{"compound": "MgPt3O4", "space_group": "C2/m", "method": "r2SCAN meta-GGA", "ρ_calc [g/cm³]": 11.83, "ΔE vs. competing phases [meV atom⁻¹]": 29, "cohesive energy (E_coh) [eV atom⁻¹]": 4.88, "electronic DOS g(EF) [per eV per atom]": 0.09}
{"compound": "SrIn2P2", "space_group": "P63/mmc", "method": "r²SCAN+rVV10, averaged at 300 K", "average hole effective mass [m_0]": 0.19}
{"compound": "AuScS2", "space_group": "R-3m", "method": "HSE06 hybrid DFT", "calculated minimum direct band gap [eV]": 3.01}
{"compound": "α-SnS", "space_group": "Pnma", "method": "r²SCAN+rVV10", "lowest optic-mode frequency ω_opt,min [cm-1]": 42, "ω_max(Γ) with LO–TO splitting [cm-1]": 292}
{"compound": "Sr2Zn2I", "space_group": "P63/mmc", "method": "r²SCAN+rVV10", "V/N [Å^3/atom]": 30.7}
{"compound": "KAg2PS4", "space_group": "I-42m", "method": "DD-RSH-CAM with spin-orbit coupling", "calculated band gap [eV]": 2.95, "experimental value": "optical gap 2.92 eV (at an unstated temperature, from a Tauc plot)"}
{"compound": "NaZnP", "space_group": "P4/nmm", "method": "r²SCAN+rVV10 with independent particles and HSE06's gap", "IPA optical dielectric constant": 7.82, "polarization-dependent absorption edge shift [eV]": 0.49, "absorption coefficient at 589 nm [per μm]": 0.01}
{"compound": "Na4ZnTeO6", "space_group": "C2", "method": "HSE06 hybrid DFT", "net spin moment [μB/atom]": 0.00}
{"compound": "Ti6HgIn", "space_group": "Pm-3", "method": "r2SCAN meta-GGA", "ρ_calc [g/cm³]": 7.10, "ΔE vs. competing phases [meV atom⁻¹]": 10, "electronic DOS g(EF) [per eV per atom]": 0.54}
{"compound": "LaPdGe", "space_group": "Pnma", "method": "r2SCAN meta-GGA", "V/N [Å^3/atom]": 22.2}
{"compound": "indium monobromide", "space_group": "Fm-3m", "method": "r²SCAN+rVV10", "effective hole mass mh* along the direction of largest mass [m_0]": 0.29, "separation ΔE between the top valence band and the next lower band at the hole band edge [eV]": 2.90, "minimum energy separation to the next conduction band for states near the CBM [eV]": 2.00, "minimum energy spacing between the highest and second-highest valence bands near the band edge [eV]": 2.80, "average effective mass of the heavier carrier [m_0]": 0.29}
{"compound": "NaSrTl2", "space_group": "Fm-3m", "method": "DFT (PBEsol)", "calculated band gap [eV]": 0.00}
{"compound": "MgTi5As2O16", "space_group": "Cmmm", "method": "r²SCAN with independent particles and HSE06's gap, at long wavelengths", "static birefringence Δn (IPA)": 0.203, "static refractive index in the independent-particle approximation": 2.26}
{"compound": "OsSb2", "space_group": "Pnnm", "method": "r2SCAN meta-GGA", "ρ_calc [g/cm³]": 11.07, "ΔE vs. competing phases [meV atom⁻¹]": -61, "cohesive energy (E_coh) [eV atom⁻¹]": 4.46, "experimental value": "density 11.45 g/cm³ (loellingite)"}
{"compound": "NiAsS", "space_group": "P213", "method": "r2SCAN meta-GGA", "solar absorptance of a flat surface [%]": 50, "Q_LSP (−ε′/ε″) at 633 nm": 0.00, "reflectance (633 nm) [%]": 44}
{"compound": "Rb3BN2", "space_group": "C2/c", "system": "gap: HSE06", "method": "the Bethe-Salpeter equation (on r²SCAN's bands)", "BSE binding energy of the lowest singlet exciton [eV]": 0.529, "exciton singlet–triplet splitting [meV]": 92.6}